With hybrid DFT (HSE06), we obtain for HfSiO4 [Cmmm] (+1.2% biaxial strain in the (010) plane) a mean atomic volume of 10 Å³ per atom. Experimentally, unstrained HfSiO4 (I41/amd) has a volume of 10.73 Å³/atom (diffraction).
Calculations on Sc$_{4}$IrCu$_{3}$ [P4/mmm, No. 123] with PET-MAD-S 1.6 (machine-learned potential) yield a mean atomic volume of 17 Å³ per atom.
With DFT (r2SCAN), we obtain for CoN [F-43m] a mean atomic volume of 9 Å³ per atom.
With rev-vdW-DF2, we obtain for KOsOBr$_{4}$ [C2/m, No. 12] a mean atomic volume of 25 Å³ per atom.
Calculations on LiAgTlAlS$_{4}$ [I$\bar{4}$, No. 82] with hybrid DFT (HSE06) yield a mean atomic volume of 22 Å³ per atom.
Calculations on Sr$_{2}$MnReO$_{6}$ [Fm$\bar{3}$m, No. 225] (P = 4 GPa) with DFT (r2SCAN) (remark: doubtful) yield a mean atomic volume of 12 Å³ per atom.
Calculations on V6MnCo [Cmmm] (at 2.5 GPa) with MACE-MPA-0 (machine-learned potential) yield a mean atomic volume of 12 Å³ per atom.
With OFR2, we obtain for In$_{3}$As$_{2}$Sb [P$\bar{3}$m1, No. 164] a mean atomic volume of 24 Å³ per atom.
With PET-OMat-S+D3(BJ) (machine-learned potential), we obtain for C$_{6}$H$_{4}$ClNO$_{2}$ [P1, No. 1] (P = 4 GPa) a mean atomic volume of 9 Å³ per atom. As measured, C6H4ClNO2 (P1) at ambient pressure has a volume of 11.08 Å³/atom (90 K, diffraction).
With DFT (LDA), we obtain for HfWN$_{2}$ [P$\bar{6}$, No. 174] a mean atomic volume of 11 Å³ per atom.
With PET-OMAD-S (machine-learned potential), we obtain for NbW$_{2}$Ge$_{2}$Si$_{4}$ [Fmm2, No. 42] a mean atomic volume of 14 Å³ per atom.
With PET-MAD-S 1.6 (machine-learned potential), we obtain for Nb$_{2}$CoIr [Pmn2$_{1}$, No. 31] (-4.5% equibiaxial strain in (010)) (remark: doubtful: it relaxed to a cell whose proportions differ from the given one's by over 8%) a mean atomic volume of 15 Å³ per atom.